Calculated properties

Bi2InSe4Cl (space group R3m) by HSE06 hybrid DFT -> computed minimum direct band gap 1.50 eV
Lu2ReO4F5 (space group C2/c) by HSE06 hybrid DFT -> computed minimum direct band gap 5.56 eV
BaSn2V2O8 (space group R-3m) by HSE06 hybrid DFT -> computed minimum direct band gap 3.78 eV
TlSmS2 (space group R-3m) by HSE06 hybrid DFT (remark: 4f levels left out) -> computed minimum direct band gap 3.04 eV
SrZn2Sb2 (space group P-3m1) by HSE06 hybrid DFT -> computed minimum direct band gap 0.35 eV [measured: band gap = 0.27 eV (polycrystal, thermal gap from the Seebeck maximum)]
scandium oxychloride (space group Cmcm) by HSE06 hybrid DFT -> computed minimum direct band gap 6.03 eV
Rb2Te2 (space group P-62m) by HSE06 hybrid DFT -> computed minimum direct band gap 1.73 eV
K4Ge3Te6 (space group C2) by r2SCAN meta-GGA -> computed minimum direct band gap 1.43 eV
BaSnS3 (space group Pnma) by HSE06+D3 -> computed minimum direct band gap 1.97 eV, mass per unit volume 5.00 g cm⁻³, E_hull (compound itself excluded from the hull) -31 meV/atom [measured: BaSnS3 (monoclinic): density = 4.14 g/cm³ (experimental)]
ThRu4Sb12 (space group Im-3) by r2SCAN meta-GGA -> computed minimum direct band gap 0.81 eV
spinel zinc gallate (space group Fd-3m) by HSE06 hybrid DFT -> computed minimum direct band gap 4.60 eV, mass per unit volume 6.17 g cm⁻³, E_hull (compound itself excluded from the hull) -51 meV/atom [measured: density = 6.17 g/cm³ (spinel, single crystal)]
Rb5Ag3Cr4O16 (space group P-3m1) by HSE06 hybrid DFT -> computed minimum direct band gap 3.67 eV